Task: estimate the sX-LDA result for wurtzite InAs (P63mc) (-4.5% biaxial strain in the (0001) plane, other dimensions held).
Answer: calculated smallest direct gap 0.403 eV
Experimentally, InAs (wurtzite, P63mc) has a band gap of 0.48 eV (nanostructure, 10 K, polarized photocurrent spectroscopy).

Task: estimate the M11 result for MoN2 (P-6m2) (+0.75% biaxial strain in the (0001) plane).
Answer: calculated smallest direct gap 5.751 eV

Task: estimate the HSE result for trigonal In5AlSb6 (P3m1, No. 156).
Answer: calculated smallest direct gap 0.513 eV

Q: What does TASK give for orthorhombic SrH2 (Pnma, No. 62) (lattice parameters set to CaH2 values)?
A: The calculated smallest direct gap is 5.504 eV.

Task: estimate the r²SCAN result for 2H-SiC (P63mc) (+0.8% uniaxial strain along [1-100]).
Answer: calculated smallest direct gap 4.418 eV
In experiments on unstrained SiC (cubic, F-43m), the smallest direct gap is 6.0 eV (300 K).

Q: What does HSE give for MgAg2GeSe4 (I-4) (+1.6% uniaxial strain along [100])?
A: The calculated smallest direct gap is 1.584 eV, the E_strained − E_unstrained is 0.598 meV per atom and the uniaxial normal stress (compression negative) is 0.465 GPa.

Task: estimate the DFT-LDA result for tetragonal Ga2STe2 (I41md, No. 109) (lattice parameters set to In2STe2 values).
Answer: calculated smallest direct gap 0.626 eV

Task: estimate the HISS+SOC result for orthorhombic LaCuOS (Cmme, No. 67).
Answer: calculated smallest direct gap 2.908 eV
In experiments on LaCuOS (ZrCuSiAs type, P4/nmm), the band gap is 3.1 eV (direct).